DFT (PBEsol) gives W3Si5C8 (P3m1) an average DOS within approximately ±0.4 eV of the Fermi level of 0.370 states/eV per atom. hybrid DFT (HSE06) gives Sc6Pd2Ga3Sn (I4mm) an average DOS within approximately ±0.4 eV of the Fermi level of 0.469 states/eV per atom. HSEsol gives GaRu3Ge2 (P6/mmm) (P6/mmm ordering, 30% unlike pairs) an average DOS within approximately ±0.4 eV of the Fermi level of 0.691 states/eV per atom. rSCAN gives BiTl2IrO8 (Cmmm) an average DOS within approximately ±0.4 eV of the Fermi level of 0.134 states/eV per atom, a spin polarization around the Fermi energy of 32.22 % and a maximum spin magnetic moment on a single atom of 1.101 Bohr magnetons. r2SCAN+SOC predicts that InMo3Cr2V6 (Immm) (under an applied pressure of 3 GPa) has an average DOS within approximately ±0.4 eV of the Fermi level of 0.763 states/eV per atom. hybrid DFT (HSE06) predicts that AlMg3NiCe (Cmcm) (remark: doubtful: it relaxed to a cell whose proportions differ from the given one's by over 8%) has an average DOS within approximately ±0.4 eV of the Fermi level of 0.582 states/eV per atom, a spin polarization around the Fermi energy of -1.18 % and a maximum spin magnetic moment on a single atom of 1.144 Bohr magnetons. DFT (r2SCAN) predicts that Ni2Rh4WTa (P1) has an average DOS within approximately ±0.4 eV of the Fermi level of 0.643 states/eV per atom and a relative energy vs. Amm2 ordering of 4.111 meV atom⁻¹. MS0 gives CuCo9WTa (R3m) an average DOS within approximately ±0.4 eV of the Fermi level of 0.578 states/eV per atom, a spin polarization around the Fermi energy of -41.48 % and a maximum spin magnetic moment on a single atom of 1.628 Bohr magnetons. TM predicts that ScNbMnFe (P42/mmc) has an average DOS within approximately ±0.4 eV of the Fermi level of 1.006 states/eV per atom, a spin polarization around the Fermi energy of -21.42 % and a maximum spin magnetic moment on a single atom of 0.254 Bohr magnetons. DFT (PBEsol) predicts that PtAsS (P213) (same cell size and shape as PtSbS) has an average DOS within approximately ±0.4 eV of the Fermi level of 0.484 states/eV per atom. DFT (PBEsol) gives RhCoTiSi (Cmmm) ((001) in-plane biaxial strain of +2%) an average DOS within approximately ±0.4 eV of the Fermi level of 0.645 states/eV per atom, an elastic strain energy of 13.36 meV atom⁻¹ and a ⟨σ∥⟩ (tension positive) of 8.587 GPa. PBEsol+SOC predicts that Ni2Pt7 (P-31m) (spins antiparallel between neighbouring (0001) planes) has an average DOS within approximately ±0.4 eV of the Fermi level of 1.517 states/eV per atom, a maximum spin magnetic moment on a single atom of 0.614 Bohr magnetons, a maximum on-site orbital magnetic moment (absolute value) of 0.106 Bohr magnetons and an E − E(FM start) of 15.46 meV per Ni atom. rev-vdW-DF2 gives CoTaSe5 (Cmcm) (+2.25% axial strain along [100] at fixed cross-section) an average DOS within approximately ±0.4 eV of the Fermi level of 0.726 states/eV per atom. DFT (PBEsol) gives MnH2 (I4/mmm) (under an applied pressure of 5 GPa) (remark: not the ground state) an average DOS within approximately ±0.4 eV of the Fermi level of 0.729 states/eV per atom, a maximum spin magnetic moment on a single atom of 1.980 Bohr magnetons and a local orbital moment on the most magnetic species of 0.013 Bohr magnetons. r2SCAN+rVV10 predicts that Hf3Sn2Se7Te3 (P3m1) has an average DOS within approximately ±0.4 eV of the Fermi level of 0.159 states/eV per atom. DFT (PBEsol) gives BiNiBa4O8 (Cmmm) (uniaxial [001] strain of +3%) an average DOS within approximately ±0.4 eV of the Fermi level of 0.289 states/eV per atom, an elastic strain energy of 6.033 meV atom⁻¹ and a uniaxial stress (tension positive) of 4.167 GPa. PBEsol+SOC gives CoMnC2 (Amm2) (under an applied pressure of 6 GPa) an average DOS within approximately ±0.4 eV of the Fermi level of 0.499 states/eV per atom. HSE12s predicts that URh2Ge2 (I4/mmm) (+0.8% uniaxial strain along [100]) has an average DOS within approximately ±0.4 eV of the Fermi level of 0.352 states/eV per atom and a maximum spin magnetic moment on a single atom of 2.107 Bohr magnetons. MGGAC predicts that TaW4MoN6 (P-6m2) has an average DOS within approximately ±0.4 eV of the Fermi level of 0.486 states/eV per atom. optB88-vdW gives CoFeRu4Sc6 (P4/mmm) (uniaxial [100] strain of +3%) an average DOS within approximately ±0.4 eV of the Fermi level of 0.864 states/eV per atom, a spin polarization around the Fermi energy of -22.25 % and a maximum spin magnetic moment on a single atom of 1.601 Bohr magnetons. rVV10 predicts that Fe3SnTe2 (P63/mmc) has an average DOS within approximately ±0.4 eV of the Fermi level of 0.779 states/eV per atom, a spin polarization around the Fermi energy of -20.61 %, a maximum spin magnetic moment on a single atom of 2.561 Bohr magnetons, an E_MCA/V (easy axis positive) of 2.754 MJ/m³ and a local orbital moment on the most magnetic species of 0.078 Bohr magnetons. DFT (PBEsol) gives TaMnIr2 (Pmmm) (at 8 GPa) (remark: not the ground state) an average DOS within approximately ±0.4 eV of the Fermi level of 0.820 states/eV per atom and a maximum spin magnetic moment on a single atom of 1.846 Bohr magnetons. DFT (r2SCAN) predicts that Ag3Ti3Hf3Hg2Mg (Cmm2) (uniaxial [010] strain of +0.5%) has an average DOS within approximately ±0.4 eV of the Fermi level of 0.562 states/eV per atom, an elastic strain energy of 0.065 meV atom⁻¹ and a uniaxial stress (tension positive) of 0.338 GPa. OFR2 gives ZrTaSiSn (P3m1) an average DOS within approximately ±0.4 eV of the Fermi level of 0.498 states/eV per atom. DFT (PBEsol) predicts that Zr2CrMnCo2 (Cmcm) (+3% biaxial strain in the (100) plane) (remark: doubtful) has an average DOS within approximately ±0.4 eV of the Fermi level of 1.251 states/eV per atom, a spin polarization around the Fermi energy of -8.06 %, a maximum spin magnetic moment on a single atom of 1.802 Bohr magnetons, an elastic strain energy of 25.73 meV atom⁻¹ and a ⟨σ∥⟩ (tension positive) of 9.454 GPa. hybrid DFT (HSE06) predicts that Cu3Co (Cmcm) (two-up, two-down spin sequence) has an average DOS within approximately ±0.4 eV of the Fermi level of 0.291 states/eV per atom and a maximum spin magnetic moment on a single atom of 1.916 Bohr magnetons. HISS predicts that Fe7Co3PdNi3 (P4mm) has an average DOS within approximately ±0.4 eV of the Fermi level of 0.276 states/eV per atom, a spin polarization around the Fermi energy of -25.37 % and a maximum spin magnetic moment on a single atom of 3.442 Bohr magnetons. DFT (PBEsol) predicts that CoHf4P (P4/mcc) has an average DOS within approximately ±0.4 eV of the Fermi level of 0.907 states/eV per atom. PBEsol+SOC predicts that URh2Si2 (I4/mmm) has an average DOS within approximately ±0.4 eV of the Fermi level of 1.314 states/eV per atom, a maximum spin magnetic moment on a single atom of 1.226 Bohr magnetons and a maximum on-site orbital magnetic moment (absolute value) of 1.703 Bohr magnetons. As measured, it has an ordered moment of 1.96 μB (powder, for U, 4.2 K, neutron diffraction). WC gives InCr4Te8 (F-43m) (parallel spin alignment) an average DOS within approximately ±0.4 eV of the Fermi level of 0.328 states/eV per atom, a spin polarization around the Fermi energy of 60.15 % and a maximum spin magnetic moment on a single atom of 2.858 Bohr magnetons. DFT (PBEsol) predicts that NiAg9Ta2 (I4/mmm) (I4/mmm ordering, 56% unlike pairs) has an average DOS within approximately ±0.4 eV of the Fermi level of 0.578 states/eV per atom and a relative energy vs. P4/mmm ordering of -169.9 meV atom⁻¹. hybrid DFT (HSE06) predicts that VSc3C2P2 (P-3m1) has an average DOS within approximately ±0.4 eV of the Fermi level of 0.309 states/eV per atom.